Experiment gives N2 (Pa-3) an optical gap of 8.5 eV (film, 6 K, VUV absorption). When nitrogen [No. 2] (uniaxially strained by -1.5% along [010]) is calculated with PBEsol+D3, the calculated min. direct gap is 6.902 eV.

Experiment gives ZnAs2 (P21/c) a band gap of 0.9 eV (298 K). Experiment gives ZnAs2 (monoclinic, P21/c) a hole mass of 2.45 m_e. When ZnAs2 [Pna21] is calculated with HSE06, the calculated min. direct gap is 1.852 eV and the harmonic mean of the directional hole effective masses is 0.483 m_e.

When AuIO₂Sr₂ [No. 166] (at the lattice parameters of Ba₂AuO₂I) is calculated with HSE06, the calculated min. direct gap is 3.702 eV.

Measurements on unstrained BaS (NaCl type, Fm-3m) find a smallest direct gap of 3.94 eV (single crystal, 2 K, direct gap at X point). We ran SCAN0 on barium sulfide [No. 194] ([0001], [112̄0] shear strain component = +4.5%) and found that its calculated min. direct gap is 4.027 eV.

When Cd₅SSe₄SnTe [No. 8] (at the lattice parameters of Pb₅SnSTeSe₄) is calculated with GW (G₀W₀@r2SCAN), the calculated min. direct gap is 1.656 eV.

When CoOF [P41212] (spins up-up-down-down) is calculated with HSE06 (remark: doubtful), the calculated min. direct gap is 1.903 eV.

When SnZnSe2 [P63mc] is calculated with MVS, the calculated min. direct gap is 1.236 eV.

We ran HSE06 on Al₇P₄Sb₃ [No. 146] (-1% (112̄0) biaxial strain) and found that its calculated min. direct gap is 2.167 eV, its harmonic mean of the directional hole effective masses is 0.337 m_e, its energy difference ΔE with respect to the unstrained lattice is 2.320 meV/atom and its avg. in-plane stress (+ = tension) is -1.539 GPa.

When chalcopyrite-type CuN₂P is calculated with vdW-DF2, the calculated min. direct gap is 1.982 eV.

When CdMgO₆Zn₄ [No. 143] (-3% (0001) biaxial strain) is calculated with evGW@r2SCAN, the calculated min. direct gap is 3.213 eV.

When HfS₈SnTi₂ [No. 156] (under 2 GPa) is calculated with r2SCAN+rVV10, the calculated min. direct gap is 0.713 eV.

When CdPbSnTe₃ [No. 156] (+3.6% (0001) biaxial strain) is calculated with HSEsol, the calculated min. direct gap is 0.813 eV.